DFT results

crystal; symmetry; case; theory; remark; ω_max(Γ) [1/cm]; expt.
Ce₂CuS₄; I4/mmm, No. 139; -; MACE-MPA-0 (machine-learned potential); without LO-TO splitting; 403; -
silica; P4₁2₁2, No. 92; at 4 GPa; DFT (PBEsol); without LO-TO splitting; 1139; SiO2 (P41212) at ambient pressure: highest zone-centre phonon = 1196 cm⁻¹ (powder, infrared spectroscopy)